First-principles data

According to HSE06, Hg6Mg2S5Se3 (No. 156) has a computed band gap of 0.41 eV.
According to HSE06, NbCo2Pb (Fm-3m) has a computed band gap of 0.00 eV.
At the HSE06 level, Hg2MgTe4Zn (No. 25) (-2% axial strain in the [001] direction) shows a computed band gap of 1.16 eV.
At the GW (G₀W₀@r2SCAN) level, AsAu3KNa2P (No. 8) (atomic ordering with R3m symmetry) shows a computed band gap of 0.24 eV.
At the PBEsol level, CuNi2Sc3 (No. 164) ((0001) in-plane biaxial strain of -0.8%) shows a computed band gap of 0.00 eV.
At the HSE06 level, ZnCd4S4Se (P1) shows a computed band gap of 2.12 eV.
According to GW (G₀W₀@HSE06), Al2In3P3Sb2 (No. 44) (-1% axial strain in the [100] direction) has a computed band gap of 1.33 eV.
At the HSE06+D3 level, C8H9IN2O3 (No. 2) shows a computed band gap of 4.21 eV.
At the HSE06 level, Pb2S7Zn5 (No. 160) shows a computed band gap of 0.78 eV.
According to evGW0@r2SCAN, Li7TaO6 (R3) (+1% biaxial strain in the (10-10) plane, other dimensions held) has a computed band gap of 7.33 eV.
At the r2SCAN level, La2Au3Sn6 (I4mm) shows a computed band gap of 0.00 eV. Experimentally, La2Au3Sn6 (La2Zn3Ge6 type, Cmcm) has a band gap of 0 eV (a metal, no gap).
At the PBEsol+DMFT level, Co6SbSi (No. 123) shows a computed band gap of 0.00 eV.
According to PBEsol+DMFT, CuGe2MnSr (No. 22) (atomic ordering with F222 symmetry) (remark: not the ground state) has a computed band gap of 0.00 eV.
At the SCAN level, Al4CaIrSi2 (No. 123) shows a computed band gap of 0.00 eV.
At the MN12-SX level, C2H2Cl4 (No. 14) (P = 1.5 GPa) shows a computed band gap of 6.62 eV.
At the HSE06 level, C2Ge2PbSi3 (No. 115) (lattice fixed to that of SnSi3C2Ge2) shows a computed band gap of 0.00 eV.
At the HSE06 level, Cs2KSnOF5 (I4mm) (-0.8% uniaxial strain along [110]) shows a computed band gap of 4.72 eV.
According to HSE06, CuF6Zr (No. 2) has a computed band gap of 3.82 eV.
According to TPSS, RaAs2O6 (P-31m) (+2.4% uniaxial strain along [1-100], other dimensions held) has a computed band gap of 3.42 eV.
According to TPSS, Hf2O6PbSr (No. 51) (Pmma site ordering, fraction of unlike pairs = 33%) has a computed band gap of 3.48 eV.
At the r2SCAN level, Pb3Cd3SeTe5 (Cm) (remark: doubtful: so small a gap may close between the k-points) shows a computed band gap of 0.06 eV.
According to PBEsol, CHgMn2 (No. 166) has a computed band gap of 0.00 eV.
At the HSE06 level, AgAuCo4Zr6 (No. 139) (-0.5% axial strain in the [001] direction) shows a computed band gap of 0.00 eV.
According to BEEF-vdW, AcMnO6Te (No. 163) has a computed band gap of 0.00 eV.
At the evGW0@r2SCAN level, orthorhombic AgCNS (Pnnm) (-2% uniaxial strain along [001]) shows a computed band gap of 4.06 eV. Experimentally, AgCNS (C2/c) has a band gap of 3.4 eV (powder, nanostructure, diffuse reflectance).
According to HSE06+D3(BJ), GaIn3SSe3 (No. 160) has a computed band gap of 1.29 eV.
At the PBEsol level, Bi2Hf (No. 62) shows a computed band gap of 0.00 eV.
At the LDA level, Au2BiK4P (No. 38) (-1% axial strain in the [100] direction) shows a computed band gap of 0.86 eV.
At the HSE06 level, Ag4Cd2GeS8Sn (No. 6) (P = 4.5 GPa) shows a computed band gap of 1.74 eV.
At the rVV10 level, C6H8N8O8 (No. 12) (P = 3 GPa) shows a computed band gap of 0.77 eV.
At the HSE06+D3 level, ZrS2O6 (P-3m1) (on the lattice of ZrSe2O6) (remark: doubtful: it relaxed to a cell whose proportions differ from the given one's by over 8%) shows a computed band gap of 4.56 eV.
At the HSE06 level, Co4Ga5Rh (No. 123) shows a computed band gap of 0.00 eV.